Calculated properties

LiNOTi (space group Pmmn) by LDA+U → calculated minimum direct band gap 1.419 eV
B$_2$VW$_2$ (space group P4/mbm) by PET-OMAD-S (machine-learned potential) → K$_0$ 296 GPa
NiPdV$_4$ (space group Cmmm), (001) in-plane biaxial strain of -1.5% by DFT-PBEsol → electronic DOS in a window of about ±0.2 eV centered on the Fermi energy 0.999 states/eV per atom, ΔE vs. the undeformed cell 2.918 meV atom⁻¹, mean biaxial stress (tension positive) -2.210 GPa
NiAs-type NbS, NiAs-type starting geometry by PET-OMat-S (machine-learned potential) → volume 16 Å³/atom; vs measured: volume = 15.42 Å³/atom (diffraction)
F$_8$HgSr$_3$ (space group Pm$\bar{3}$m) by DFT (LDA) → polycrystalline longitudinal sound velocity 4.831 km s⁻¹, S-wave velocity of the polycrystalline material 2.331 km s⁻¹, Debye temperature from elastic constants 317.8 K
MgO$_2$Sr (space group P4/nmm) by r2SCAN-L → calculated electronic band gap 3.4 eV
reidite (ZrSiO4) (space group I41/a), at 10 GPa by DFT-PBEsol → volume 9 Å³/atom; vs measured: ZrSiO4 (I41/a) at ambient pressure: volume = 9.81 Å³/atom (diffraction)
AgAuC$_2$Ir$_2$Y$_4$ (space group I4/mmm) by DFT-HSE06 (remark: doubtful: it includes the strain energy of another functional's geometry) → ΔE$_f$ -0.7 eV per atom
GaO$_4$Ta (space group F$\bar{4}$3m) by MACE-MPA-0+D3(BJ) (machine-learned potential) → ΔE$_f$ -2.5 eV per atom
Al$_2$As$_6$Ga$_3$In (space group Pmm2) by DD-r2SCANH → calculated electronic band gap 1.5 eV
As$_2$BaCdSr (space group Cmc2$_1$) by DFT-r2SCAN → lowest zone-centre optic mode frequency (negative when imaginary) 61.53 cm-1
Mg$_4$MnSe$_2$Te$_3$ (space group Imm2), constrained to the Cd$_4$MnSe$_2$Te$_3$ lattice by DFT-r2SCAN → average nearest-neighbor distance ⟨d$_{NN}$⟩ 2.727 Å, average Mg-site bond length (4 nearest neighbors) 2.741 Å
CoMo$_3$ (space group Immm), under uniaxial strain of -0.5% in the [001] direction by DFT-HSE06 → electronic DOS in a window of about ±0.2 eV centered on the Fermi energy 0.527 states/eV per atom, spin polarization P close to the Fermi level 1.83 %, max. atomic spin moment m$_s$ 2.113 μB
ZrVGa (space group I4/mmm) by DFT-HSE06 → K$_0$ 144 GPa
Na2BrI (space group R-3m) by optB88-vdW (remark: without LO-TO splitting) → top zone-centre optical mode 192 cm-1
TiNbN2 (space group I41/amd) by r2SCAN+rVV10 (remark: doubtful: it includes the strain energy of another functional's geometry) → ΔE$_f$ -1.6 eV per atom